formula; space group; case; observed; method; remark; result
tetragonal YNi2B2C (yttrium nickel borocarbide); I4/mmm; (100) surface plane, film 7.0 angstroms in thickness; -; rev-vdW-DF2; -; electronic density of states near the Fermi level (within about 0.2 eV) 0.482 states/eV per atom
rhombohedral AlGaNAs; R3m; -; -; GGA-PBEsol; -; "electronic density of states near the Fermi level (within about 0.2 eV) 0.158 states/eV per atom; mean Fermi velocity ⟨v_F⟩ 4.902 10⁵ m/s"
orthorhombic platinum silicide; Pnma; (001) surface plane, film 5.9 angstroms in thickness; PtSi (Pnma): work function 5.4 eV (300 K); optB88-vdW; -; work function 4.9 eV
tetragonal TlAlF4 (thallium tetrafluoroaluminate); P4/mmm; O_F defect (1-fold site), 3.12% O-doped; -; GGA-PBEsol; -; "lattice parameter a 3.645 angstrom; c-axis lattice parameter 6.320 angstrom; average distance from the dopant atom to the nearest neighboring atom 1.868 angstrom; volume change per atom -0.424 %"
monoclinic BiSbSeTe2; C2/m; sheet, layer number N = 1; -; HSE06@PBE; -; computed minimum vertical band gap 1.470 eV
α′-InAg3; Pm-3m; Sn_In defect, site fraction 1/8; -; r²SCAN+rVV10; -; ΔE_sub 0.3 eV
orthorhombic AuCsO; Cmcm; -; AuCsO (I4/mmm): volume 26.54 Å³/atom (diffraction); MACE-MPA-0 (machine-learned potential); doubtful: it relaxed to a cell whose proportions differ from the given one's by over 8%; V/N 34 Å³/atom
wurtzite indium arsenide; -; -; InAs (wurtzite, P63mc): band gap 0.48 eV (nanostructure, 10 K, polarized photocurrent spectroscopy); HSE; -; computed minimum vertical band gap 0.222 eV